cubic Sc2AuZn (space group Fm-3m) | DFT (r2SCAN) | volume 18.9 Å³ per atom
monoclinic Ta3V10S24 (space group Cm) | DFT (r2SCAN) | volume 18.8 Å³ per atom
orthorhombic TaNb11Si11B (space group Amm2) | DFT-PBEsol | volume 14.8 Å³ per atom
Zn3BeTe4 (space group P-43m) | r²SCAN+rVV10 | volume 26.6 Å³ per atom
PdRuSbTe3 (space group P21) | r²SCAN+rVV10 | volume 22.9 Å³ per atom
orthorhombic BaBeO2 (space group Cmce) | DFT (r2SCAN) | volume 13.0 Å³ per atom
trigonal Sc3HfHgB7 (space group P-3m1) | DFT (r2SCAN) | volume 11.4 Å³ per atom
ScTiN2 (space group P4/mmm) | DFT (r2SCAN) | volume 10.3 Å³ per atom
MoSi2-type Zr2Pd (space group I4/mmm) | DFT (r2SCAN) | volume 20.0 Å³ per atom; vs experimental value: volume 19.87 Å³/atom (diffraction)
YAuO2 (space group R-3m) | hybrid DFT (HSE06) | volume 16.5 Å³ per atom
Ti7V2Sn2C7N (space group P3m1) | DFT (r2SCAN) | volume 11.5 Å³ per atom
beta-Y2Si2O7 | hybrid DFT (HSE06) | volume 13.0 Å³ per atom; vs experimental value: volume 12.92 Å³/atom (280 K, diffraction)
monoclinic Ag (space group C2/m), without spin polarization | r²SCAN+rVV10 | volume 18.6 Å³ per atom; vs experimental value: Ag (Fm-3m): volume 17.06 Å³/atom (diffraction)
orthorhombic Ba2CdO3 (space group Pnma) | r²SCAN+rVV10 | volume 19.1 Å³ per atom
tetragonal Ag2SeS (space group I-42d) | DFT (r2SCAN) | volume 24.1 Å³ per atom
Li4BeAl6SiO8N4 (space group Pmn21) | r²SCAN+rVV10 | volume 9.7 Å³ per atom